DFT results

monoclinic barium lead tin oxide BaPbSn<sub>2</sub>O<sub>6</sub> (Cm) / DFT-PBEsol (remark: doubtful: it relaxed to a cell whose proportions differ from the given one's by over 8%) / formation energy -1.87 eV atom⁻¹
InVTe2Se2 (P-6m2) / PBE+D3(BJ) / average DOS within approximately ±0.2 eV of the Fermi level 0.650 states/eV per atom / spin polarisation of the electronic states near the Fermi level -13.10 % / maximum local spin moment 1.120 Bohr magnetons
rhombohedral ordered Si<sub>0.5</sub>Ge<sub>0.5</sub> (R-3m), +0.75% biaxial strain in the (0001) plane / Tersoff (force field) / cell volume per atom 21.5 Å³/atom
PdCs₂I₆ (No. 139) / DFT-PBEsol (remark: doubtful: the gap is so narrow that the bands may be inverted) / conduction-band effective mass 0.14 m_0
rhombohedral lithium tantalum vanadium oxide Li<sub>2</sub>TaVO<sub>6</sub> (R-3) / DFT-PBE / conduction-band effective mass 0.64 m_0
orthorhombic W<sub>3</sub>Ge<sub>2</sub>Si<sub>4</sub> (Fmm2) / MACE-MPA-0 (machine-learned potential) / bulk modulus 255 GPa
monoclinic strontium hafnium tin oxide Sr<sub>2</sub>HfSnO<sub>6</sub> (C2/m) / DFT-PBEsol / computed min. direct gap 4.181 eV
chalcopyrite ZnGeP2 (I-42d) / HSE06@PBE / computed energy gap 1.87 eV [lab value: band gap = 2.0 eV (single crystal, absorption edge and electroreflectance)]
monoclinic chromium iron chloride CrFeCl<sub>4</sub> (Cm), +2.4% biaxial strain in the (001) plane / rev-vdW-DF2 / lattice parameter a 6.447 Å / lattice parameter b 3.541 Å / unit-cell edge length c 11.40 Å / volumetric mass density 3.190 g cm⁻³ / mean nearest-neighbour distance 2.434 Å / shortest Fe–neighbor distance in the first coordination shell 2.470 Å
monoclinic ordered Cd<sub>2</sub>P<sub>3</sub>I<sub>0.5</sub>Cl<sub>0.5</sub> (C2), -1.6% biaxial strain in the (010) plane / CHGNet 0.3.0 (machine-learned potential) / cell volume per atom 24.0 Å³/atom
orthorhombic ordered Sc<sub>0.75</sub>In<sub>0.25</sub>N (Pmmm) / GW (G0W0 from PBE) / computed min. direct gap 1.549 eV
tetragonal ordered In<sub>0.5</sub>Ga<sub>0.5</sub>N (P-4m2), -3% biaxial strain in the (001) plane, other dimensions held / DFT-PBEsol (remark: without LO-TO splitting) / highest-frequency Γ mode without LO–TO splitting 671 cm^-1